{"formula": "PtNi3Se6", "sg": "R3", "xc": "PBEsol", "formation energy [eV per atom]": -0.30}
{"formula": "ordered Hg0.5Cd0.5C2N2S2", "sg": "I-4", "case": "uniaxial strain ε = -3% along [100]", "expt.": "unstrained Hg0.5Cd0.5C2N2S2 (I-4): band gap = 3.27 eV", "xc": "SCAN0", "calculated band gap [eV]": 4.49}
{"formula": "SrTbZn2Ga2", "sg": "P-3m1", "xc": "PET-OMat-S (machine-learned potential)", "volume [Å³ per atom]": 23.0}
{"formula": "Zr3TiC", "sg": "Pm-3m", "xc": "WC", "remark": "without LO-TO splitting", "highest zone-center phonon frequency [cm⁻¹]": 552}
{"formula": "CaF2-type iron disilicide", "case": "biaxial ε_∥ = +0.5%, (111) plane", "expt.": "unstrained FeSi2 (β, Cmce): band gap = 0.85 eV (direct)", "xc": "HSE06", "calculated band gap [eV]": 0.00}
{"formula": "CaAu2GaAl", "sg": "I-4m2", "xc": "MS0", "formation energy [eV per atom]": -0.74}
{"formula": "ZrPbO4", "sg": "Cmmm", "xc": "SevenNet-l3i5 (machine-learned potential)", "lowest optical phonon at the zone centre (negative if imaginary) [cm⁻¹]": 100.3}
{"formula": "MoAlB4", "sg": "P6/mmm", "case": "uniaxial strain ε = -0.8% along [1-100]", "xc": "PBEsol", "density of states within about 0.2 eV of the Fermi level [states/eV per atom]": 0.376, "energy relative to the unstrained cell [meV/atom]": 0.933, "uniaxial stress, positive in tension [GPa]": -4.397}